Calculated properties

LDA (VWN) gives arsenopyrite (iron arsenide sulfide) ((100)-plane biaxial strain: -4.5%) (remark: doubtful) a theoretical bandgap of 0.67 eV. Experimentally, unstrained FeAsS (P21/c) has a band gap of 0.78 eV.

PBE gives SrCaSb4O12 [P-31m] a theoretical bandgap of 2.22 eV.

PBE+D3(BJ) gives MoSSe [P6̄m2] (+3.6% biaxial strain parallel to (0001), zero out-of-plane strain) (remark: doubtful: the gap is so narrow that the bands may be crossed or inverted) a theoretical bandgap of 0.07 eV. Experiment gives MoSSe (P3m1) an optical gap of 1.78 eV (film, 1 layer, 0 K, photoluminescence of the neutral exciton).

PBEsol gives α-quartz silicon(IV) oxide [P3₂21] a theoretical bandgap of 5.91 eV. In experiments on it, the band gap is 9.0 eV (quartz, approximate).